With HSE06+D3, we obtain for C₁₀H₆Se₂ (P1̄, #2) a lattice parameter a of 5.727 Å, a unit cell dimension b of 7.958 Å, a cell parameter along the c axis of 10.01 Å, a crystal density of 2.143 g/cm³ and a nearest-neighbor distance averaged over all atoms of 1.237 Å.
Calculations on Al₂Ge₂O₇ (C2/m, #12) (at a pressure of 9 GPa) with MACE-MPA-0+D3(BJ) (machine-learned potential) yield a V/N of 10 Å3/atom. Experiment gives Al2Ge2O7 (C2/c) at ambient pressure a volume of 11.39 Å³/atom (diffraction).
With PET-OMat-S (machine-learned potential), we obtain for YRu₄Pb₆ (I4̄2m, #121) a V/N of 23 Å3/atom.
Calculations on SrFe₇O₁₂ (Im3̄, #204) with AM05 yield a D(E) averaged from about 0.4 eV below to about 0.4 eV above EF of 0.926 states/eV per atom, an electron spin polarization in an energy window around EF of -70.75 % and a largest atomic spin magnetic moment of 2.414 μ_B.
Calculations on AgCuBi₂O₂S₂ (P4̄m2, #115) with revTPSS yield an energy at which optical absorption first reaches 10 per micrometre of 1.732 eV, a spectral reflectance at 589 nm of 37.16 %, a refractive index n (λ = 589 nm) of 3.829, an Im(ñ) at 589 nm of 1.025, a refractive index n (λ = 193 nm) of 2.102 and an Im(ñ) at 193 nm of 2.293.
With PET-MAD-S 1.6 (machine-learned potential), we obtain for InAl₄P₂As₃ (Imm2, #44) a bulk modulus of 68 GPa.
Calculations on Ge₂H₄O₂SSe (Pc, #7) with r2SCAN+D3(BJ) yield a V/N of 14 Å3/atom.
With LDA, we obtain for 1T-HfTe2 (P-3m1) (+3.6% shear strain between [11-20] and [0001]) a calculated band gap of 0.0 eV.
With PET-OMat-S (machine-learned potential), we obtain for ZnCdTe₂ (P4̄m2, #115) (+3% strain applied along the [110] axis) a V/N of 33 Å3/atom.
With WC, we obtain for La4Ni8AgAuSb6 (I-42m) a D(E) averaged from about 0.4 eV below to about 0.4 eV above EF of 0.603 states/eV per atom.
With OFR2, we obtain for Au2Ni2In2BiSb (Pm) a D(E) averaged from about 0.2 eV below to about 0.2 eV above EF of 0.532 states/eV per atom.
Calculations on In₃Al₂P₃As₂ (R3m, #160) with HLE17 yield a calculated band gap of 1.0 eV.
Calculations on IrNi₂Cu₂ (Imm2, #44) with SCAN+rVV10 yield a magnetization M of 0.3 μB per atom.
Calculations on Ti2TaNbCo2Al10 (I4/mmm) with GAM yield a D(E) averaged from about 0.4 eV below to about 0.4 eV above EF of 0.808 states/eV per atom.
With MACE-MPA-0 (machine-learned potential), we obtain for Sc2HfO (P63/mmc) (remark: without LO-TO splitting) a highest-frequency Γ mode without LO–TO splitting of 357 cm-1.
Calculations on H₄MnNBr₃ (P6₃, #173) with PET-OMat-S (machine-learned potential) (remark: not the ground state) yield a V/N of 19 Å3/atom.
Calculations on TaMn₂Ga (P4/mmm, #123) (+3.6% equibiaxial strain in (001)) with PBEsol+SOC yield a calculated band gap of 0.0 eV.
With PBEsol, we obtain for Cd5Hg2Te7 (R3m) (-1.5% biaxial strain in the (0001) plane) a total energy per atom referenced to zero strain of 3.884 meV per atom and an average of the two in-plane principal stresses (tension taken as positive) of -1.138 GPa.
With HISS, we obtain for Sc₃SnP₂ (P6₃/mmc, #194) a calculated band gap of 0.0 eV.
Calculations on Ti₂Rh₄Ni₂B (I4/mmm, #139) with PBEsol yield a D(E) averaged from about 0.2 eV below to about 0.2 eV above EF of 0.643 states/eV per atom, a Voigt–Reuss–Hill shear modulus of 97.14 GPa, a Young's modulus (Voigt–Reuss–Hill average) of 257.1 GPa, an elastic constant C11 of 405.0 GPa, an elastic constant C12 of 157.5 GPa and an elastic constant C13 of 178.4 GPa.
With PBEsol, we obtain for Li₂NbF₆ (P312, #149) a D(E) averaged from about 0.2 eV below to about 0.2 eV above EF of 1.554 states/eV per atom.
With HSE03, we obtain for Fe₄IrPdGe₂ (P4̄m2, #115) (remark: doubtful: it relaxed to a cell whose proportions differ from the given one's by over 8%) a D(E) averaged from about 0.2 eV below to about 0.2 eV above EF of 0.371 states/eV per atom, an electron spin polarization in an energy window around EF of -18.43 % and a largest atomic spin magnetic moment of 3.241 μ_B.
Calculations on NbTa2Fe3 (P4/mmm) with PBEsol yield a magnetization M of 0.4 μB per atom.
With r2SCAN+D3(BJ)+SOC, we obtain for CuF₂ (Cmce, #64) (at the lattice parameters of AuF₂) a largest atomic spin magnetic moment of 0.787 μ_B and a maximum absolute local orbital moment of 0.106 μ_B. When CuF2 (P21/c) is measured, the ordered moment is 0.75 μB (for Cu, at 1.9 K, by neutron diffraction, on a powder).
Calculations on K₂CdZnF₆ (Fm3̄m, #225) (at the lattice parameters of Rb₂CdZnF₆) with PET-MAD-S 1.6 (machine-learned potential) yield a bulk modulus of 63 GPa.
Calculations on C₈H₇BrS₂ (P1̄, #2) with LDA yield a CBM effective mass of 3.29 m0.
With r²SCAN, we obtain for AgAuIn₈ (C222, #21) a calculated band gap of 0.0 eV.
Calculations on HfRh (P4/mmm, #123) (at the lattice parameters of TaRh) with PBEsol (remark: doubtful) yield a bulk modulus of 270 GPa.
With TM, we obtain for Hf₃Pt (Pm3̄n, #223) (at the lattice parameters of Ti₃Pt) a D(E) averaged from about 0.2 eV below to about 0.2 eV above EF of 0.897 states/eV per atom.
With MS-B86bl, we obtain for SbB₂NAs₂ (Imm2, #44) (at a pressure of 1 GPa) a D(E) averaged from about 0.2 eV below to about 0.2 eV above EF of 0.224 states/eV per atom.
With r²SCAN, we obtain for Cs₂InSb (P2₁/m, #11) (+1% [010] uniaxial strain, lateral dimensions fixed) a calculated min. direct gap of 0.553 eV.
Calculations on Pt₈GaGe₂ (Immm, #71) with r²SCAN yield a V/N of 15 Å3/atom.